formula	symmetry	theory	result	experimental value
wurtzite AlN	P63mc	OFR2	bulk modulus 202 GPa	bulk modulus 210 GPa (wurtzite, derived from measured elastic constants)
MoPt2-type VPt2	Immm	r2SCAN0	V spin moment 1.83 μ_B	-
CsCl-type RuGa	-	rVV10	heat of formation -0.21 eV/atom	formation enthalpy -70.8 kJ/mol (give or take 0.024, by direct synthesis calorimetry)
rock-salt yttrium nitride	-	HSE	volume 14.6 Å^3/atom	volume 14.50 Å³/atom (diffraction)